When monoclinic Ge1 O16 Pb1 Si4 Sn2 (space group Cm) is calculated with MACE-MPA-0 (machine-learned potential), the mean atomic volume is 10.1 Å³/atom.
We ran PET-OMat-S (machine-learned potential) on monoclinic Bi1 Ge2 Sb1 Te5 (space group Cm) and found that its mean atomic volume is 33.3 Å³/atom.
We ran MACE-MPA-0 (machine-learned potential) on tetragonal Au2 O4 Sr1 (space group I41/a) and found that its mean atomic volume is 14.7 Å³/atom. In the lab, it shows a volume of 13.88 Å³/atom (diffraction).
When Be2AlNi3 (space group P-3m1) is calculated with DFT (r2SCAN), the mean atomic volume is 9.8 Å³/atom.
When Mg1 O1 is calculated with DFT (PBEsol), the mean atomic volume is 9.3 Å³/atom. As measured, it has a volume of 9.35 Å³/atom (300 K, diffraction).
When monoclinic Cu4 Ge1 Mn2 S8 Si1 (space group Pm) is calculated with DFT (r2SCAN), the mean atomic volume is 18.7 Å³/atom.
When cubic CdS (space group F-43m) is calculated with DFT (LDA), the mean atomic volume is 24.0 Å³/atom. In the lab, it shows a volume of 24.81 Å³/atom (diffraction).
We ran PET-OMat-S (machine-learned potential) on Ni and found that its mean atomic volume is 10.8 Å³/atom. When it is measured, the volume is 10.94 Å³/atom (293 K, diffraction).
When CuPt-ordered In2PAs (space group R3m) is calculated with PET-MAD-S 1.6 (machine-learned potential), the mean atomic volume is 27.0 Å³/atom.
We ran DFT (PBEsol) on tetragonal As3 Ba2 Bi1 Pd4 (space group I4mm) and found that its mean atomic volume is 22.8 Å³/atom.
We ran DFT (LDA) on rhombohedral C (space group R-3m) and found that its mean atomic volume is 8.8 Å³/atom. Experiment gives C (Fd-3m) a volume of 5.67 Å³/atom (diffraction).
We ran PET-OMat-S (machine-learned potential) on monoclinic Ge1 Pt4 Si3 (space group Pm) and found that its mean atomic volume is 15.7 Å³/atom.
When tetragonal Cu1 O1 (space group P42/mmc) is calculated with DFT (PBE), the mean atomic volume is 11.2 Å³/atom. When Cu1 O1 (C2/c) is measured, the volume is 9.85 Å³/atom (diffraction).
When AlNbO4 (space group Pbcn) is calculated with r2SCAN+rVV10, the mean atomic volume is 10.0 Å³/atom.
When rhombohedral Ca1 O8 Pt3 Sr1 (space group R3m) is calculated with DFT (PBE), the mean atomic volume is 14.1 Å³/atom.
When cubic Al3 In1 Sb4 (space group P-43m) is calculated with MACE-MPA-0 (machine-learned potential), the mean atomic volume is 31.3 Å³/atom.
When Rh2Co3CuNi2 (space group Fmm2) is calculated with PET-OMat-S (machine-learned potential), the mean atomic volume is 12.0 Å³/atom.
We ran PET-OMat-S+D3(BJ) (machine-learned potential) on rhombohedral Ga1 In1 N2 (space group R3m) and found that its mean atomic volume is 13.6 Å³/atom.
We ran PET-OMat-S (machine-learned potential) on triclinic Al6 Mo1 W1 (space group P-1) and found that its mean atomic volume is 15.1 Å³/atom.
We ran DFT (PBE) on monoclinic Al3 As2 Ga1 In4 P6 (space group Pm) and found that its mean atomic volume is 24.2 Å³/atom.
When monoclinic Ga1 In5 Se6 (space group Cm) is calculated with PBE+D3(BJ), the mean atomic volume is 28.5 Å³/atom.
We ran SevenNet-0 (machine-learned potential) on berlinite AlPO4 (space group P3121) and found that its mean atomic volume is 13.8 Å³/atom. In the lab, it shows a volume of 12.86 Å³/atom (diffraction).
When tetragonal Al1 B1 P2 (space group P-4m2) is calculated with DFT (r2SCAN), the mean atomic volume is 15.9 Å³/atom.
We ran PBE+D3(BJ) on WSSe (space group P3m1) and found that its mean atomic volume is 18.6 Å³/atom.
When triclinic Mo1 Si8 Ti1 W2 (space group P-1) is calculated with MACE-MPA-0 (machine-learned potential), the mean atomic volume is 13.5 Å³/atom.
When BN (space group P-6m2) is calculated with rVV10, the mean atomic volume is 9.1 Å³/atom. In experiments on BN (F-43m), the volume is 5.91 Å³/atom (diffraction).
When monoclinic Mo1 Te4 W1 (space group Cm) is calculated with r2SCAN+rVV10, the mean atomic volume is 25.9 Å³/atom.
We ran optB88-vdW on β-SrSi2 and found that its mean atomic volume is 22.9 Å³/atom. In the lab, SrSi2 (I41/amd) shows a volume of 22.63 Å³/atom (diffraction).
When KPbP (space group Imma) is calculated with DFT (LDA), the mean atomic volume is 26.3 Å³/atom.
When WMo2ReSe8 (space group Pmm2) is calculated with PBE+D3(BJ), the mean atomic volume is 19.7 Å³/atom.
We ran MACE-MPA-0 (machine-learned potential) on GdAgS2 (space group R3m) and found that its mean atomic volume is 26.6 Å³/atom. Experimentally, GdAgS2 (P21) has a volume of 22.65 Å³/atom (diffraction).
When tetragonal B2 N1 P1 (space group P-4m2) is calculated with PET-MAD-S 1.6 (machine-learned potential), the mean atomic volume is 8.8 Å³/atom.